Simulation summary

[r2SCAN] ZrCo (Cmcm), no spin: computed band gap = 0.00 eV
[HSE06] α-quartz-type boron arsenate: computed band gap = 6.57 eV
[r2SCAN] LiZnGaSe3 (Cm): computed band gap = 1.90 eV
[r²SCAN+U] Sr2NiPtO6 (C2/m): computed band gap = 0.00 eV
[PBE] CaAgAs (Pnma): computed band gap = 0.00 eV
[r²SCAN+rVV10] RbAgCl3 (I4/mmm): computed band gap = 0.00 eV
[an optimally tuned hybrid with spin-orbit coupling] Na2Ba2B10O17(OH)2 (C2): computed band gap = 8.43 eV
[r2SCAN] NiCu3N (Pm-3m): computed band gap = 0.00 eV
[HSE06] beta-SrCN2 (R-3m): computed band gap = 4.43 eV
[HSE06] Pb2TiO4 (Imm2): computed band gap = 2.81 eV
[HSE06] Li7Bi2S2Br9 (I4/mmm): computed band gap = 1.37 eV
[HSE06] BiThTiTaO8 (I-4): computed band gap = 4.81 eV
[HSE06] cesium tetrafluoroaluminate (P4/mmm): computed band gap = 9.49 eV
[r²SCAN+rVV10] CuHgTeI (Pmma): computed band gap = 1.19 eV
[HSE06] Rb2Hg3Te4 (Ibam): computed band gap = 1.93 eV
[r2SCAN] cadmium arsenate (C2/m): computed band gap = 2.06 eV
[HSE06] Sm4MnFe3O12 (P21/c) (remark: 4f levels left out): computed band gap = 2.28 eV
[r²SCAN+rVV10] Cs4HgBi2 (P21/m): computed band gap = 1.15 eV
[DD-RSH-CAM with spin-orbit coupling] RbTlCl2 (Fm-3m): computed band gap = 5.67 eV
[PBE] TiVOsSi (F-43m): computed band gap = 0.34 eV
[HSE06] LiMgN (P4/nmm): computed band gap = 3.52 eV; vs experimental value: LiMgN (alloy, Fm-3m): band gap = 3.2 eV (photoacoustic spectroscopy)
[DD-r²SCANH with spin-orbit coupling] Cs2P4O11 (C2): computed band gap = 9.60 eV
[r²SCAN+U] Li4CoFe2O7 (C2): computed band gap = 1.81 eV
[GW (G0W0 from HSE06)] LiCaBi (Pnma): computed band gap = 1.50 eV
[r2SCAN] Cr4O5 (I-4m2): computed band gap = 0.00 eV
[HSE06] Na2PtP2 (P21/c): computed band gap = 0.78 eV
[HSE06] strontiofluorite (strontium fluoride): computed band gap = 8.96 eV
[HSE06] Rb2HgO2 (I4/mmm): computed band gap = 3.52 eV
[HSE06] Tl2HgTe2 (I-42d): computed band gap = 1.13 eV
[HSE06] Ba2PbTiO6 (P4/mmm): computed band gap = 1.09 eV
[HSE06] Cs2KCd3P3 (P4/nmm): computed band gap = 1.02 eV
[r2SCAN] LuIrPtIn (F-43m): computed band gap = 0.00 eV